cubic zinc thioaluminate (Fd-3m) was studied in r2SCAN, where its mean atomic volume equals 17.9 Å3/atom. When it is measured, the volume is 17.88 Å³/atom (diffraction).
Within HSE06, monoclinic Cu<sub>2</sub>BeSiTeS<sub>3</sub> (Pc) is found to have a mean atomic volume of 18.8 Å3/atom.
triclinic Ag<sub>15</sub>AuB<sub>16</sub>O<sub>32</sub> (P1) was studied in r2SCANh, where its mean atomic volume equals 14.5 Å3/atom.
rhombohedral LuBiO<sub>2</sub> (R-3m) was studied in PBEsol, where its mean atomic volume equals 17.3 Å3/atom.
Within r2SCAN, ScMoGe (P4/nmm) is found to have a mean atomic volume of 17.7 Å3/atom.
orthorhombic Cs<sub>2</sub>Hg<sub>3</sub>Te<sub>4</sub> (Ibam) was studied in r2SCAN+rVV10, where its mean atomic volume equals 38.1 Å3/atom.
Within r2SCAN+rVV10, Hf20C16Sb8I (P-3m1) is found to have a mean atomic volume of 18.0 Å3/atom.
Within r2SCAN, Pt2GeSi (Pmc21) is found to have a mean atomic volume of 15.8 Å3/atom.
Within r2SCAN, triclinic In<sub>7</sub>Ga<sub>8</sub>Al<sub>16</sub>IrO<sub>48</sub> (P1) is found to have a mean atomic volume of 11.2 Å3/atom.
Ca2BiBr (I41/amd) was studied in r2SCAN+rVV10, where its mean atomic volume equals 31.7 Å3/atom.
rhombohedral Zn<sub>3</sub>BeTe<sub>4</sub> (R3m) was studied in r2SCAN+rVV10, where its mean atomic volume equals 26.7 Å3/atom.
monoclinic Li<sub>2</sub>HgAl<sub>2</sub>S<sub>5</sub> (Cm) was studied in r2SCAN, where its mean atomic volume equals 21.0 Å3/atom.
LiBaCuSiTe4 (I-4) was studied in HSEsol, where its mean atomic volume equals 29.9 Å3/atom.
Ti4Sn2O9 (C2) was studied in r2SCAN, where its mean atomic volume equals 14.4 Å3/atom.
Within r2SCAN, tetragonal Cu<sub>5</sub>MoRe<sub>3</sub>Te<sub>16</sub> (P-42m) is found to have a mean atomic volume of 31.2 Å3/atom.
orthorhombic BaEr<sub>2</sub>Se<sub>4</sub> (Pnma) was studied in r2SCAN+rVV10, where its mean atomic volume equals 28.0 Å3/atom. Measurements on BaEr2Se4 (Pnma) find a volume of 27.92 Å³/atom (100 K, diffraction).
Within r2SCAN+rVV10, orthorhombic zirconium monogermanide (Cmcm) is found to have a mean atomic volume of 18.6 Å3/atom.
rhombohedral TlNdS<sub>2</sub> (R-3m) was studied in r2SCAN+rVV10, where its mean atomic volume equals 27.6 Å3/atom.
Within r2SCAN, ScAlSe3 (C2/m) is found to have a mean atomic volume of 24.5 Å3/atom.
monoclinic ordered K<sub>0.25</sub>Na<sub>0.25</sub>Li<sub>0.5</sub>Ge<sub>3</sub>P<sub>3</sub> (Pm) was studied in r2SCAN+rVV10, where its mean atomic volume equals 21.7 Å3/atom.
Within r2SCAN+U, orthorhombic K<sub>3</sub>ZnW<sub>2</sub>O<sub>9</sub> (Cmme) is found to have a mean atomic volume of 19.0 Å3/atom.
Within r2SCAN+rVV10, monoclinic Li<sub>2</sub>Mg<sub>3</sub>Hg<sub>3</sub>SiS<sub>9</sub> (Cm) is found to have a mean atomic volume of 22.3 Å3/atom.
orthorhombic KGe<sub>2</sub>N<sub>3</sub> (Cmc2<sub>1</sub>) was studied in r2SCANh, where its mean atomic volume equals 12.9 Å3/atom.
rhombohedral CoNi (R-3m) was studied in r2SCAN, where its mean atomic volume equals 10.6 Å3/atom.
Within r2SCAN, trigonal TiNbIrPtB<sub>5</sub> (P-3m1) (no spin) is found to have a mean atomic volume of 10.4 Å3/atom.
hexagonal TiVMoN<sub>3</sub> (P-6) was studied in r2SCAN, where its mean atomic volume equals 9.9 Å3/atom.
BaLaPd2 (P21/m) was studied in r2SCAN, where its mean atomic volume equals 27.8 Å3/atom.
triclinic Ba<sub>7</sub>Cu<sub>8</sub>IrSi<sub>16</sub>O<sub>48</sub> (P1) was studied in HSE06, where its mean atomic volume equals 13.9 Å3/atom.
trigonal InSbS (P3m1) was studied in r2SCAN+rVV10, where its mean atomic volume equals 29.6 Å3/atom.
ScVO4 (C2/m) was studied in r2SCAN, where its mean atomic volume equals 13.2 Å3/atom. Experiment gives ScVO4 (I41/amd) a volume of 11.79 Å³/atom (296 K, diffraction).
trigonal Zr<sub>5</sub>N<sub>6</sub> (P-3m1) was studied in r2SCAN, where its mean atomic volume equals 12.3 Å3/atom.
hexagonal CsScO<sub>2</sub> (P6<sub>3</sub>/mmc) was studied in HSE06, where its mean atomic volume equals 16.0 Å3/atom.